{"compound": "cubic PbVSe3", "space_group": "No. 221", "method": "r2SCAN+rVV10", "remark": "not the ground state", "electronic DOS in a window of about ±0.2 eV centered on the Fermi energy [states/eV per atom]": 0.799, "spin polarisation near the Fermi level [%]": 71.47}
{"compound": "cubic SrBi3", "space_group": "No. 221", "method": "rSCAN", "remark": "doubtful", "electronic DOS in a window of about ±0.2 eV centered on the Fermi energy [states/eV per atom]": 0.479, "mean Fermi velocity ⟨v_F⟩ [10⁵ m/s]": 9.536}
{"compound": "hexagonal Fe3Pd", "space_group": "No. 187", "method": "PW91", "electronic DOS in a window of about ±0.2 eV centered on the Fermi energy [states/eV per atom]": 1.198, "mean Fermi velocity ⟨v_F⟩ [10⁵ m/s]": 2.346, "spin polarisation near the Fermi level [%]": -73.03, "largest on-site spin moment [Bohr magnetons]": 2.764}
{"compound": "cubic Ta4GeC3", "space_group": "No. 215", "method": "LDA", "electronic DOS in a window of about ±0.2 eV centered on the Fermi energy [states/eV per atom]": 0.363}
{"compound": "SrTiSi2", "space_group": "Pmc21", "system": "at 8 GPa", "method": "PBE", "electronic DOS in a window of about ±0.2 eV centered on the Fermi energy [states/eV per atom]": 0.757}
{"compound": "cubic tantalum carbide", "method": "PBE", "electronic DOS in a window of about ±0.2 eV centered on the Fermi energy [states/eV per atom]": 0.320, "mean Fermi velocity ⟨v_F⟩ [10⁵ m/s]": 9.473, "orientationally averaged unscreened plasma frequency [eV]": 8.155, "mean ρ_0 × λ over crystal directions [10⁻¹⁶ Ω m²]": 7.072, "experimental value": "plasma energy 7.9 eV (fit to optical phase data)"}
{"compound": "tetragonal niobium diarsenide (NbAs2)", "space_group": "No. 139", "method": "PBE", "electronic DOS in a window of about ±0.2 eV centered on the Fermi energy [states/eV per atom]": 0.495, "mean Fermi velocity ⟨v_F⟩ [10⁵ m/s]": 7.888}
{"compound": "cubic MoCrTe6", "space_group": "No. 225", "method": "PBE", "electronic DOS in a window of about ±0.2 eV centered on the Fermi energy [states/eV per atom]": 1.317, "spin polarisation near the Fermi level [%]": 16.42, "largest on-site spin moment [Bohr magnetons]": 2.642}
{"compound": "hexagonal MgSnO2", "space_group": "No. 187", "system": "cell parameters taken from MgZnO2", "method": "revPBE", "electronic DOS in a window of about ±0.2 eV centered on the Fermi energy [states/eV per atom]": 0.175, "mean Fermi velocity ⟨v_F⟩ [10⁵ m/s]": 3.977}
{"compound": "cubic lanthanum hexaboride (LaB6)", "space_group": "No. 221", "method": "WC", "electronic DOS in a window of about ±0.2 eV centered on the Fermi energy [states/eV per atom]": 0.132}
{"compound": "tetragonal ScAu2", "space_group": "No. 139", "method": "PBEsol+SOC", "electronic DOS in a window of about ±0.2 eV centered on the Fermi energy [states/eV per atom]": 0.366, "mean Fermi velocity ⟨v_F⟩ [10⁵ m/s]": 5.477}
{"compound": "tetragonal RuCoAl2", "space_group": "No. 123", "method": "LDA", "electronic DOS in a window of about ±0.2 eV centered on the Fermi energy [states/eV per atom]": 0.572, "mean Fermi velocity ⟨v_F⟩ [10⁵ m/s]": 3.786}
{"compound": "tetragonal Cu2OSe", "space_group": "No. 115", "method": "PBE+D3(BJ)", "electronic DOS in a window of about ±0.2 eV centered on the Fermi energy [states/eV per atom]": 0.442, "mean Fermi velocity ⟨v_F⟩ [10⁵ m/s]": 4.593}
{"compound": "cubic Ag2NiSn", "space_group": "No. 225", "system": "at a pressure of 12 GPa", "method": "PBEsol", "electronic DOS in a window of about ±0.2 eV centered on the Fermi energy [states/eV per atom]": 0.432, "mean Fermi velocity ⟨v_F⟩ [10⁵ m/s]": 7.531}
{"compound": "rock-salt indium arsenide", "method": "LDA", "electronic DOS in a window of about ±0.2 eV centered on the Fermi energy [states/eV per atom]": 0.569, "mean Fermi velocity ⟨v_F⟩ [10⁵ m/s]": 8.499}
{"compound": "rhombohedral HfZr3C3N", "space_group": "No. 160", "system": "(0001) biaxial strain, ε_∥ = +2.4%, ε_⊥ = 0", "method": "rev-vdW-DF2", "electronic DOS in a window of about ±0.2 eV centered on the Fermi energy [states/eV per atom]": 0.158}
{"compound": "tetragonal PtCd2Zn", "space_group": "No. 123", "system": "+2% uniaxial strain parallel to [001]", "method": "optB88-vdW", "electronic DOS in a window of about ±0.2 eV centered on the Fermi energy [states/eV per atom]": 0.370, "mean Fermi velocity ⟨v_F⟩ [10⁵ m/s]": 9.442, "axial stress under uniaxial loading (tensile positive) [GPa]": 0.973}
{"compound": "delta′-dititanium nitride", "space_group": "No. 141", "method": "PBEsol", "electronic DOS in a window of about ±0.2 eV centered on the Fermi energy [states/eV per atom]": 0.421}
{"compound": "tetragonal Hg3CdS2Te2", "space_group": "No. 123", "system": "at a pressure of 6 GPa", "method": "rSCAN", "electronic DOS in a window of about ±0.2 eV centered on the Fermi energy [states/eV per atom]": 0.400}
{"compound": "cubic YPt3B", "space_group": "No. 221", "method": "r2SCAN", "electronic DOS in a window of about ±0.2 eV centered on the Fermi energy [states/eV per atom]": 0.533}
{"compound": "tetragonal Si2Bi2O", "space_group": "No. 139", "system": "at a pressure of 1 GPa", "method": "PBE+D3(BJ)", "electronic DOS in a window of about ±0.2 eV centered on the Fermi energy [states/eV per atom]": 0.361}
{"compound": "monoclinic VPtTe4", "space_group": "No. 10", "method": "LDA", "electronic DOS in a window of about ±0.2 eV centered on the Fermi energy [states/eV per atom]": 0.661, "spin polarisation near the Fermi level [%]": 52.45, "largest on-site spin moment [Bohr magnetons]": 1.585}
{"compound": "tetragonal SmYAu2Bi4", "space_group": "No. 99", "method": "PBEsol", "electronic DOS in a window of about ±0.2 eV centered on the Fermi energy [states/eV per atom]": 1.320, "spin polarisation near the Fermi level [%]": 59.89, "largest on-site spin moment [Bohr magnetons]": 5.429}
{"compound": "trigonal NbGeCSi", "space_group": "No. 156", "system": "cell parameters taken from TiGeCSi", "method": "rev-vdW-DF2", "electronic DOS in a window of about ±0.2 eV centered on the Fermi energy [states/eV per atom]": 0.335, "mean Fermi velocity ⟨v_F⟩ [10⁵ m/s]": 6.027}